crystal	space group	system	functional	calculated bandgap [eV]	measured
Si2GeO6	C222	-	GGA-PBE	4.6	-
Mg2Zn4SSe5	P3m1	-	HSE06	2.6	-
Ti2CN	P-3m1	-	AM05	0.0	-
hexagonal CsCdBr3(10-10) surface	-	19.8 Å film	r²SCAN	3.7	bulk CsCdBr3 (P63/mmc): optical gap 4.1 eV (experimental value quoted from earlier work)
LuNi4As2	P42/mnm	-	GGA-PBE	0.0	-
ordered Zn0.25Cd0.75S	P-43m	-	HSE06@PBE	2.4	-
CsRbCl2	P-3m1	(10-10) surface, 12.0 Å film	HSE06@PBE	5.8	-
Ru3Co4(100) surface	C2/m	12.4 Å film	r²SCAN	0.0	-
ordered Al0.5Ga0.5Cl3	C2	isolated sheet, 2 layers	r²SCAN	4.3	-
ZrO2	-	film, in (100) orientation,, about 7 Å thick	PW91	3.5	-
HfWN2	P-3m1	-	GGA-PBEsol	0.0	-
fcc Sn	-	-	LDA	0.0	Sn (Fd-3m): band gap 0 eV (at an unstated temperature)
Al3BAs4(11-20) surface	R3m	3.8 Å film	GGA-PBE	1.6	-
Ni2SbPS6	P31m	isolated sheet, 2 layers	rev-vdW-DF2	0.0	-
β-SrSi2(110) surface	-	6.3 Å film	PBE+D3	0.0	bulk SrSi2 (P4132): band gap 0.04 eV (infrared optical conductivity)
InAlPAs(11-20) surface	R3m	6.2 Å film	PBEsol+D3	0.5	-
NaLiAl2S4	P3m1	-	HSE06@PBE	1.4	-
Al2S3	R-3c	-	LDA	2.3	Al2S3 (wurtzite): band gap 4.1 eV (298 K)
GaSb(100) surface	I-4m2	11.1 Å film	GGA-PBE	0.0	bulk GaSb (phase not stated): band gap 0.7 eV (300 K, bulk)
ordered Mg0.4Zn0.6Te(010) surface	R3m	8.7 Å film	HSE06+D3(BJ)-ATM	3.1	-
Mg3Zn2O5	C2/m	-	LDA	2.8	-
L12 MnPt3(111) surface	-	4.5 Å film	PW91	0.0	-
CdZnSeTe	P3m1	(11-20) surface, 6.5 Å film	GGA-PBE	1.8	-
rhombohedral GeSe(11-20) surface	-	9.8 Å film	GGA-PBEsol	0.5	bulk GeSe (orthorhombic, Pnma): band gap 1.1 eV (indirect)